Computed values

| formula | space group | system | method | remark | result | experimental value |
|---|---|---|---|---|---|---|
| Ti2Cl3Br3 | R3 | freestanding sheet, 2L | optB88-vdW | doubtful | WF 5.37 eV | - |
| PtNiGeSi(110) surface | Pmc2_1 | 9.1 Å thick film | PBEsol | - | surface formation energy 1.35 J/m² | - |
| MgGeAs2(010) surface | Pna2_1 | 4.2 Å thick film | HSE06@PBE | - | calculated band gap 1.95 eV | - |
| HfZr7C5N3 | Cm | - | PET-OMat-S (machine-learned potential) | - | formation energy -1.31 eV per atom | - |
| H-LaBO3 | P2_1/m | - | PBE | - | a 4.189 Å; length of lattice vector b 5.129 Å; c 6.428 Å | a = 6.348, b = 5.084, c = 4.186 Å (diffraction, on the paper's own axes) |
| GeSiO4 | C2221 | (110) surface, 10.2 Å film | MACE-MPA-0 (machine-learned potential) | doubtful: a label or description may not fit the structure that was computed | surface formation energy 1.06 J/m² | - |
| ZrTiN2(11-20) surface | P-6m2 | 6.1 Å thick film | PBEsol | - | WF 3.58 eV | - |
| Hg2Zn3S2Se3 | Cm | aluminum on the mercury site (AlHg) (next to 3 S and 1 Se), on 1 of 6 sublattice sites | SCAN | doubtful: the moment doesn't fit the electron count, so bands are partly filled on this k-mesh | total magnetization of the cell 0.670 μB; maximum site-projected spin moment 0.069 μB | - |